Calculated properties

PBE predicts that the (010) HfSnO4 surface (P21/m) (3.5 Å film) has a computed bandgap of 2.8 eV.

PW91 gives the (001) cobalt surface (Fm-3m) (5.2 Å film) a workfunction of 4.4 eV. Measurements on Co (fcc, Fm-3m) find a work function of 5 eV.

r2SCAN predicts that CsKAgInCl6 (F-43m) has a volume of 28 Å³ per atom.

WC gives fluorite-type nickel disilicide an electronic density of states near the Fermi level (within about 0.4 eV) of 0.287 states/eV per atom.

PBEsol gives the (100) tetragonal Nb4N3 surface (4.4 Å film) a surface energy per unit area of 1.8 J/m².

PBEsol predicts that the (001) sodium hexafluorobismuthate surface (Fm-3m) (13.0 Å film) has a surface energy per unit area of 0.1 J/m².

r2SCAN gives a (001) surface slab of MgMnGe (about 13 Å thick) a net magnetization of 0.9 μ_B/atom.

PBE predicts that the (110) face of vacancy-ordered double perovskite cesium hexachloroplumbate(IV) (3.8 Å film) has a mean NN distance of 2.790 Å, a film thickness (nucleus to nucleus) of 3.586 Å and a shortest interatomic distance of 2.578 Å.

HSE06 gives a 2D form of ScAgP2S6 (P-31c) (1 layer) a computed minimum direct energy gap of 3.086 eV.

r2SCAN gives a 2D form of HfSeTe (P3m1) (4 layers) an electronic density of states near the Fermi level (within about 0.2 eV) of 0.144 states/eV per atom.

BLYP predicts that a neutral palladium monovacancy (V_Pd) in cesium tetrachloropalladate(II) (P4/mmm) (28-atom cell, from the pure elements) (remark: doubtful: it includes the strain energy of another functional's geometry) has an E_form of 3.3 eV.

LDA predicts that the (001) Rb2CaH4 surface (I4/mmm) (21.9 Å film) has a valence band maximum below the vacuum level of 4.2 eV.

r2SCAN predicts that the (010) surface of ScTaO4 (P-1) (10.2 Å film) has a valence band maximum below the vacuum level of 3.8 eV.

PBEsol predicts that a neutral boron interstitial defect (B_i) in NaGa4 (I4/mmm) (25-atom cell) has a max. displacement of host atoms of 0.552 Å.

PBEsol predicts that ordered In0.5Al0.5P (Cm) has a hole eff. mass (directional harmonic avg.) of 0.319 m₀.

HSE06@PBE predicts that a neutral aluminum monovacancy (V_Al) (5-fold site) in AlBN2 (Cm) (under -0.5% of biaxial strain in the (001) plane (on the ordered crystal's own axes), 32-atom cell) has a computed largest E_g near the Fermi energy of 2.147 eV, a computed energy gap between occupied and unoccupied states of 1.587 eV, a net spin magnetisation per cell of 1 μB and a maximum site-projected spin moment of 0.273 μB.

HSE06 gives the (100) layered perovskite KLaTiO4 surface (9.5 Å film) a CBM depth below vacuum of 1.1 eV.

PBEsol predicts that a neutral Ge vacancy (site 2 of 2) in R8 Ge (R-3) (32-atom cell) has a mean outward displacement of first-shell atoms from the defect site of -0.102 Å and a max. displacement of host atoms of 0.728 Å.

optB88-vdW predicts that Ta3Nb3C2N (P3) has an electronic density of states near the Fermi level (within about 0.4 eV) of 0.368 states/eV per atom.

revTPSS predicts that the (110) ZB indium(III) phosphide surface (8.4 Å film) has a valence band maximum below the vacuum level of 5.2 eV. As measured, it has an ionisation energy of 5.69 eV ((110) face, photoelectric threshold).

PBE predicts that NbP (I41md) (remark: doubtful: it includes the strain energy of another functional's geometry) has a heat of formation of -1.0 eV/atom.

PET-OMat-S (machine-learned potential) predicts that Hf3Ge4Si2 (C222) has a B_0 of 120 GPa.

PBEsol gives Zn substituting for In in a sheet of InGaSSe (1 in 9) a substitutional energy of 0.8 eV.

PBEsol gives the (11-20) AlCo surface (P-6m2) (6.8 Å film) a net magnetization of 0.3 μ_B/atom.

LDA gives a neutral selenium monovacancy (V_Se) (site 5 of 6) in InSb3Se6 (Cm) (30-atom cell, from the pure elements) (remark: doubtful: it includes the strain energy of another functional's geometry) an E_form of 1.6 eV.

PBEsol0 gives a neutral aluminum antisite on the copper site (Al_Cu) (4-fold site) in Cu3In2AlO6 (C2/m) (36-atom cell) (remark: doubtful) a computed largest E_g near the Fermi energy of 1.250 eV.

PBE predicts that the (110) surface of zinc-blende GaSb (F-43m) (8.8 Å film) has a computed bandgap of 0.5 eV. Experimentally, bulk GaSb (F-43m) has a band gap of 0.67 eV (298 K).

PBE gives HfTi2TaNb2N6 (Pmm2) a ρ of 9.447 g/cm^3, a mean NN distance of 2.171 Å, a unit cell dimension a of 3.107 Å, a lattice constant b of 4.378 Å, a c of 9.369 Å and an average distance d_avg from Nb to the 6 nearest atoms of 2.203 Å.

PBEsol gives the (110) ordered PbS0.5Se0.5 surface (P4mm) (9.2 Å film) a valence band maximum below the vacuum level of 4.5 eV.

PBEsol predicts that ordered AlP0.5Sb0.5 (R3m) has a computed bandgap of 0.4 eV.

PBE gives the (110) surface of Co2CdSi (P4/mmm) (5.9 Å film) a workfunction of 4.4 eV.

PBEsol gives Ti substituting for Zr in ZrN (P63/mmc) (1 in 18) a substitutional energy of 0.6 eV.